First-principles data

When Sc<sub>2</sub>TaNbO<sub>8</sub> [Pnc2] (at 16 GPa) is calculated with PBEsol, the computed E<sub>g</sub> (direct) is 3.203 eV. We ran HSE06 on Na<sub>2</sub>SnCl<sub>4</sub> [Cmmm] and found that its computed E<sub>g</sub> (direct) is 4.051 eV and its reciprocal of the direction-averaged inverse hole effective mass is 1.822 m_0. When XeC<sub>2</sub>O<sub>4</sub>F<sub>2</sub> [C2/m] (at 0.5 GPa) is calculated with RS-DDH, the computed E<sub>g</sub> (direct) is 7.242 eV. We ran HSE06 on Sr3Bi2 [P-3m1] and found that its computed E<sub>g</sub> (direct) is 0.639 eV. We ran HSE06 on In<sub>3</sub>Ga<sub>4</sub>SbAs<sub>6</sub> [Cm] (+1% biaxial strain in the (001) plane) and found that its computed E<sub>g</sub> (direct) is 0.269 eV. When BaIn2O4 [P21/m] (-1.6% biaxial strain in the (100) plane) is calculated with MS-B86bl, the computed E<sub>g</sub> (direct) is 2.823 eV. In experiments on unstrained BaIn2O4 (monoclinic, P21/c), the band gap is 2.8 eV (powder, diffuse reflectance). When Cd<sub>2</sub>InSbO<sub>6</sub> [R3] (+2.25% uniaxial strain along [0001], other dimensions held) is calculated with sX-LDA, the computed E<sub>g</sub> (direct) is 2.075 eV. We ran HSE06 on K<sub>2</sub>HgSiTe<sub>4</sub> [I-42m] (+1.5% uniaxial strain along [001], other dimensions held) and found that its computed E<sub>g</sub> (direct) is 1.717 eV, its E(ε) − E(0) is 1.193 meV atom⁻¹ and its applied uniaxial stress (σ > 0 for tension) is 0.779 GPa. We ran LDA (VWN) on SnO<sub>2</sub> [Fd-3m] and found that its computed E<sub>g</sub> (direct) is 1.913 eV. Experiment gives SnO2 (P42/mnm) a band gap of 3.5 eV (n-type electrode). We ran HSE06 on SnC<sub>2</sub>N<sub>2</sub>Se<sub>2</sub> [P-1] (at 1 GPa) and found that its computed E<sub>g</sub> (direct) is 2.881 eV. When C<sub>26</sub>H<sub>20</sub>N<sub>2</sub>O<sub>4</sub>Te<sub>4</sub> [C2/c] is calculated with DD-PBE0, the computed E<sub>g</sub> (direct) is 1.797 eV. When AgC<sub>2</sub>N<sub>3</sub> [Cmcm] is calculated with r2SCAN, the computed E<sub>g</sub> (direct) is 3.603 eV. We ran LDA on K<sub>4</sub>TlInCl<sub>6</sub> [C2/m] and found that its computed E<sub>g</sub> (direct) is 3.340 eV. We ran HSE06+D3 on Sn2As2Se5 [P-3m1] and found that its computed E<sub>g</sub> (direct) is 0.565 eV. We ran HSE06 on Ba<sub>2</sub>Sr<sub>4</sub>N<sub>3</sub>H<sub>3</sub> [C2/m] (+0.5% biaxial strain in the (010) plane) and found that its computed E<sub>g</sub> (direct) is 2.607 eV, its E(ε) − E(0) is 0.250 meV atom⁻¹ and its mean in-plane stress σ<sub>∥</sub> (positive = tensile) is 0.386 GPa. We ran HSE12 on Rb2KCu3Sb2 [R-3m] and found that its computed E<sub>g</sub> (direct) is 2.084 eV and its median optical transition energy E<sub>med</sub> is 4.066 eV.